Crystal & Symmetry & System & Theory & Remark & Result & observed \\
\hline
MnSbS$_{2}$Br & C2/m & chromium replacing manganese (next to 4 Br and 2 S), Cr doping level: 16.7% & r2SCAN meta-GGA & - & lattice constant a 12.71 Å; lattice constant b 3.862 Å; lattice constant c 9.486 Å; mean distance from the doped site to its 6 nearest neighbours 2.616 Å; change in volume per atom -1.280 % & - \\
ZrSnS$_{4}$ & C2/c & - & TM & doubtful: it includes the strain energy of another functional's geometry & energy of formation -1.06 eV per atom & - \\
SrRhGa$_{3}$(100) & I4mm & 6.5 Å thick & HSE06 hybrid DFT & doubtful: it includes the strain energy of another functional's geometry & surface energy 0.94 J/m² & - \\
La$_{3}$IrAu(110) & Cmcm & 11.9 Å thick & r2SCAN meta-GGA & - & mean distance to the nearest neighbour 2.826 Å; distance between the film's outermost nuclei 10.38 Å; shortest distance between two atoms 2.612 Å & - \\
Li$_{2}$In$_{4}$Bi$_{2}$SeS$_{3}$ & C2 & - & BEEF-vdW & doubtful: it includes the strain energy of another functional's geometry & energy of mixing from LiIn2BiSe2 and LiIn2BiS2 in the I-4m2 structure 0.436 meV/atom & - \\
FeCoHfSi$_{2}$(100) & I-4m2 & 3.8 Å thick & DFT (PBEsol) & - & net moment 0.28 μB per atom & - \\
Hf$_{3}$Pd$_{4}$Si$_{4}$ & Immm & germanium replacing silicon (next to 6 Hf, 2 Pd and 1 Si), Ge doping level: 25% & HSE06 hybrid DFT & - & density of states within about 0.4 eV of the Fermi level 0.220 states/eV per atom & - \\
VPd$_{2}$Ag & P4/mmm & platinum replacing palladium, sublattice concentration 1/16 & r2SCAN meta-GGA & - & lattice constant a 2.772 Å; lattice constant c 7.807 Å; mean distance from the doped site to its 12 nearest neighbours 2.772 Å; change in volume per atom 0.104 % & - \\
CaSc$_{2}$In$_{3}$ & P4/mmm & - & DFT (PBEsol) & - & energy of formation -0.48 eV per atom & - \\
Pd$_{2}$AuCuSn$_{4}$ & - & thin film exposing the (10-10) face, about 11 Å thick, with indium in place of the outermost tin & HISS+SOC & - & calculated band gap 0.00 eV & - \\
hexagonal Ta$_{2}$N & P-31m & gallium replacing tantalum, Ga doping level: 16.7% & HSE06 hybrid DFT & - & density of states within about 0.4 eV of the Fermi level 0.251 states/eV per atom & - \\
Mo$_{2}$SSe$_{2}$Te & C2/m & atomically thin sheet, 1 layer thick & HSEsol & doubtful & ionization potential 5.34 eV & - \\
BaCa2Br6 & P-31m & (11-20) surface, 11.0 Å film & DFT (PBEsol) & - & surface energy 0.25 J/m² & - \\
KTe3O6F & R-3 & neutral O interstitial, 44-atom cell & HSE06 hybrid DFT & - & calculated widest gap near the Fermi level 3.949 eV; calculated gap between filled and empty levels 3.949 eV & - \\
ZrTi2N3 & P-3m1 & Bi substituting for Zr, 1 in 8 & optB88-vdW & - & density of states within about 0.4 eV of the Fermi level 0.407 states/eV per atom & - \\
GaAlB2P4 & Cm & (010) surface, 7.0 Å film & DFT (PBEsol) & - & ionization potential 5.45 eV & - \\
MgYGe & I4/mmm & (001) surface, 7.6 Å film & DFT (PBEsol) & - & calculated band gap 0.00 eV & - \\
Ca$_{2}$Cu$_{4}$Zn$_{3}$Al & P-4m2 & neutral zinc vacancy defect (5-fold site), 30-site supercell, all Δμ = 0 relative to the elemental phases & r2SCAN meta-GGA & doubtful & defect formation energy 0.99 eV & - \\
GaF$_{3}$ & R-3m & - & DFT (PBEsol) & doubtful: two programs disagree under PBEsol & volume 13.5 Å³ per atom & GaF3 (R-3c): volume = 11.77 Å³/atom (293 K, diffraction) \\
NaCaCoH6 & F-43m & (110) surface, 9.8 Å film & r2SCAN meta-GGA & - & ionization potential 4.94 eV & - \\
Nb$_{2}$C & P-3m1 & zirconium replacing niobium, sublattice concentration 1/18 & DFT-LDA & doubtful: it includes the strain energy of another functional's geometry & substitution energy -0.09 eV & - \\
Ga$_{3}$Al$_{3}$N$_{4}$P$_{2}$ & P-4m2 & neutral aluminum-on-phosphorus antisite defect, calculated in a cell of 48 atoms & r2SCAN meta-GGA & - & mean outward shift of the defect site's first shell of neighbours 0.128 Å; largest shift of a host atom 0.227 Å & - \\
Hf$_{2}$CrN$_{3}$(001) & Immm & 18.4 Å thick & HSEsol & - & calculated band gap 0.00 eV & - \\
BaSr2Mg & C2/m & - & OFR2 & - & density of states within about 0.4 eV of the Fermi level 1.191 states/eV per atom & - \\